Simulation summary

r2SCAN+D4 run on Mo3S6Br2 (Amm2, #38), (1 0 0)-oriented surface finished: E_surf = 0.09 J m-2
an estimate of Eu²⁺'s light (r2SCAN+U ΔSCF and a learned potential's force constants) run on AlSr3O4F (I4/mcm, #140) finished: estimated Eu²⁺ Stokes shift = 0.16 eV, estimated Eu(II) PL linewidth at T = 300 K = 165 meV
DFT-r2SCAN run on antiperovskite Li3OCl finished: average volume per atom = 11.4 A^3/atom
HSE (25% exact exchange in Si, 33% in Ge) defect energies with mass action run on Si, doped with 10^20 cm⁻³ Ga, grown at 900 °C finished: log10 of the p-type carrier density in 1/cm³ = 20.00, log₁₀ of the charge carried by compensating defects in e per cm³ = 14.61, supersaturation expressed as a chemical potential difference = 0.242 eV
DFT-HSE06 run on ThOSe (P4/nmm, #129) finished: calculated direct band gap = 1.57 eV; vs lab value: band gap = 1.65 eV (single crystal, single-crystal optical absorption)
DFT-r2SCAN run on PtSi51 (P1, #1), (0 0 1)-oriented surface finished: E_surf = 1.57 J m-2
r2SCAN run on GaP with 38% GaAs, doped with 10^19.3 cm⁻³ Be, grown at 720 °C with anion share 1 and 10^−1 bar of hydrogen, annealed at 550 °C (remark: in holes, at the solubility limit) finished: log10 of the maximum achievable doping in cm⁻³ = 19.01
DFT-HSE06 run on threefold-coordinated oxygen vacancy adjacent to Sc and Al in 4.4 nm HfO2 on 3.58 nm SiO2 finished: binding energy = 2.02 eV